Calculated properties

Q: What does r2SCAN+rVV10 give for Gd$_2$CuO$_4$ (space group No. 139)?
A: The formation energy from the elements is -2.94 eV per atom.

Q: What does r2SCAN0 give for Ca4LaO(BO3)3 (space group Cm)?
A: The formation energy from the elements is -3.26 eV per atom.

Q: What does PBE+D3 give for Na$_2$MnGe$_2$Se$_6$ (space group No. 140) (remark: D3 may have made this false)?
A: The formation energy from the elements is -0.58 eV per atom.

Task: estimate the HSEsol result for defect chalcopyrite HgGa2S4 (space group I-4).
Answer: formation energy from the elements -0.68 eV per atom

Task: estimate the LAK result for Cu3Au-type PdAu$_3$.
Answer: formation energy from the elements -0.10 eV per atom
Measurements on PdAu3 (alloy, Fm-3m) find a formation enthalpy of -0.082 eV/atom (298 K, direct reaction calorimetry).

Task: estimate the RPBE result for CsSnI$_3$ (space group No. 62).
Answer: formation energy from the elements -0.96 eV per atom

Q: What does revPBE+D3 give for C15 YbAl$_2$?
A: The formation energy from the elements is -0.44 eV per atom.

Task: estimate the LAK result for SrGa$_2$S$_4$ (space group No. 70).
Answer: formation energy from the elements -1.42 eV per atom

Task: estimate the RPBE result for rock-salt SrTe (space group Fm-3m).
Answer: formation energy from the elements -1.73 eV per atom

Q: What does PBE give for NbFeSb (space group No. 216)?
A: The formation energy from the elements is -0.34 eV per atom.

Task: estimate the PBE0 result for HfRh$_3$ (space group No. 221).
Answer: formation energy from the elements -0.94 eV per atom

Q: What does r2SCAN+D3 give for Pd3P2S8 (space group P-3m1)?
A: The formation energy from the elements is -0.37 eV per atom.

Q: What does LDA give for tetragonal BiOBr (space group P4/nmm)?
A: The formation energy from the elements is -1.30 eV per atom.
Experiment gives it a formation enthalpy of -297 kJ/mol.

Task: estimate the B3LYP result for spinel ZnCr2S4 (space group Fd-3m).
Answer: formation energy from the elements -1.09 eV per atom

Task: estimate the revPBE result for wurtzite-stannite Cu$_2$MgSiS$_4$.
Answer: formation energy from the elements -0.66 eV per atom

Task: estimate the vdW-DF2 result for NbF$_5$ (space group No. 12).
Answer: formation energy from the elements -3.35 eV per atom
In the lab, NbF5 (C2/m) shows a formation enthalpy of -1813.8 kJ/mol (298 K).

Task: estimate the PBE0 result for YNiAl (space group No. 189).
Answer: formation energy from the elements -0.62 eV per atom

Q: What does MS2 give for Tl$_2$TeBr$_6$ (space group No. 128)?
A: The formation energy from the elements is -0.59 eV per atom.

Task: estimate the PET-OMATPES (a learned potential that was trained on r2SCAN), at its own relaxed structure and not DFT's result for ScNi (space group No. 221).
Answer: formation energy from the elements -0.45 eV per atom
Experiment gives it a formation enthalpy of -89.3 kJ/mol (give or take 0.024, by direct synthesis calorimetry).

Task: estimate the PBE+U result for blythite (Mn$_5$Si$_3$O$_{12}$).
Answer: formation energy from the elements -2.48 eV per atom

Q: What does B3LYP give for CaNb$_2$O$_6$ (space group No. 60)?
A: The formation energy from the elements is -3.17 eV per atom.
Experimentally, it has a formation enthalpy of -2664 kJ/mol (powder, 298.15 K).

Task: estimate the rev-vdW-DF2 result for Mo$_2$C (space group No. 60).
Answer: formation energy from the elements -0.17 eV per atom
When Mo2C (Pbcn) is measured, the formation enthalpy is -52.3 kJ/mol (orthorhombic, 298 K).

Task: estimate the PBE result for Ga4SnSe7 (space group Pc).
Answer: formation energy from the elements -0.58 eV per atom

Task: estimate the HSEsol result for cubic TiH$_2$.
Answer: formation energy from the elements -0.61 eV per atom
When it is measured, the formation enthalpy is -140 kJ/mol.

Q: What does HSE06, corrected for spin-orbit coupling give for NaBa4Sb3O12 (space group Im-3m)?
A: The formation energy from the elements is -2.17 eV per atom.

Task: estimate the r2SCAN0 result for CaBi$_2$ (space group No. 63).
Answer: formation energy from the elements -0.63 eV per atom

Q: What does HSE06+D3 give for Ga$_2$SnGeS$_6$ (space group No. 43) (remark: D3 may have made this false; it relaxed far from the starting structure)?
A: The formation energy from the elements is -0.59 eV per atom.

Q: What does BEEF-vdW give for Bi$_3$O$_4$Cl (space group No. 15)?
A: The formation energy from the elements is -1.29 eV per atom.

Task: estimate the BEEF-vdW, with its ensemble's spread result for TmAu$_2$ (space group No. 139).
Answer: formation energy from the elements -0.86 eV per atom

Q: What does B3LYP give for Fe2As (space group P4/nmm)?
A: The formation energy from the elements is 0.00 eV per atom.

Task: estimate the vdW-DF2 result for spinel CdCr2Se4 (space group Fd-3m).
Answer: formation energy from the elements -0.59 eV per atom

Q: What does PBE give for Sn2P2Se6 (space group P21/c)?
A: The formation energy from the elements is -0.25 eV per atom.